| compound | symmetry | system | theory | computed energy band gap [eV] | expt. |
|---|---|---|---|---|---|
| cubic BAs | - | - | HSE06@PBE | 1.83 | band gap = 1.81 eV (cubic) |
| Pt | Fm-3m | +1.2% shear strain between [110] and [001] | DFT (r2SCAN) | 0.00 | unstrained Pt (Fm-3m): band gap = 0 eV (a metal, no gap) |
| B$_{2}$NAs | P$\bar{4}$m2 | - | DFT (r2SCAN) | 0.15 | - |
| hexagonal WC | P-6m2 | +3% biaxial strain in the (0001) plane, other dimensions held | DFT (PBEsol) | 0.00 | unstrained WC (P-6m2): band gap = 0 eV (a metal, no gap) |
| cubic BaCl$_{2}$ | Fm$\bar{3}$m | under an applied pressure of 4 GPa | DFT (LDA) | 5.33 | - |
| vacancy-ordered double perovskite Cs2SnCl6 | Fm-3m | +1% biaxial strain in the (001) plane | GW (G0W0 from PBE) | 5.25 | unstrained Cs2SnCl6 (Fm-3m): optical gap = 4.89 eV (powder, diffuse reflectance) |
| rock-salt LiCl | Fm-3m | - | HSE06@PBE | 7.87 | band gap = 9.5 eV (NaCl structure, approximate value) |
| ordered Mg$_{0.5}$Hg$_{0.5}$Se | P3m1 | - | mBJ | 1.19 | - |
| antifluorite Rb$_{2}$Se | Fm$\bar{3}$m | -0.75% biaxial strain parallel to (001) | MS2 | 2.27 | - |
| L11 PtCu | R$\bar{3}$m | +1% biaxial strain parallel to (0001) | DFT (PBE) | 0.00 | - |
| zinc-blende BP | - | uniaxial [111] strain of +1.5%, laterally clamped | GFN1-xTB (tight binding) | 2.06 | unstrained BP (zinc blende, F-43m): band gap = 2.0 eV |
| CaSSe$_{4}$ | Cmcm | - | HSE06+D3(BJ) | 0.00 | - |